Computed values

Formula; Space group; Case; Functional; Remark; Result; experimental value
Ta5As4; I4/m; neutral point defect V(Ta) (12-fold site), As-rich environment, 27 atoms per supercell; DFT-PBEsol; -; formation enthalpy 2.19 eV; -
ScZnAlO4; R3m; point defect In(Zn), ε_biaxial = -3%, strain plane (0001) in the ordered-cell basis, doping level 1/4; DFT-PBE; -; "theoretical width of the largest electronic gap close to EF 2.566 eV; theoretical electronic gap between occupied and empty levels 0.000 eV"; -
Bi2Sb2Se3Te3; C2/m; -; HSEsol; -; theoretical bandgap energy 0.25 eV; -
InGa2AlO6; Cm; -; DFT-PBEsol; doubtful: the cell and its end members may not have kept one structure; mixing energy relative to Ga3AlO6 and In3AlO6 in the Cm structure -8.429 meV/atom; -
Ga5As4Sb; Cm; -; PET-OMAD-S+D3(BJ) (machine-learned potential); -; volume per atom 23.0 Å³/atom; -
NaO2; Pnnm; -; DFT-PBEsol; -; "lattice parameter a 4.579 Å; cell parameter along the b axis 5.544 Å; unit-cell parameter c 2.906 Å; density 2.475 g/cm^3; mean nearest-neighbor separation 1.675 Å; minimum interatomic distance 1.336 Å"; a = 4.26, b = 5.54, c = 3.44 Å (diffraction, on the paper's own axes), density 2.25 g/cm³ (marcasite type (III), below -77 C)
PdNi5; C2/m; -; MEAM (force field); -; volume per atom 11.7 Å³/atom; -
Bi2Sb2S3Te2Se; Cm; 2D sheet, 2 ML; PBE+D3(BJ); doubtful; ionization energy 4.72 eV; -
YTi2AlN4; P-42m; -; PET-MAD-S 1.6 (machine-learned potential); -; volume per atom 12.9 Å³/atom; -
SnGeSi4; Imm2; (100) face, H-terminated 6.0 Å slab; HSE06@PBE; -; theoretical bandgap energy 1.79 eV; -
CuBrI; P-4m2; Te substituting for Br, 1 in 8; PBE+D3(BJ); -; "lattice parameter a 3.861 Å; unit-cell parameter c 11.33 Å; average distance from the dopant site to its 2 nearest neighbors 2.519 Å; relative change in mean atomic volume -0.903 %"; -
Pt2Al3; P-3m1; -; DFT-PBEsol; -; average DOS within approximately ±0.2 eV of the Fermi level 0.177 states/eV per atom; -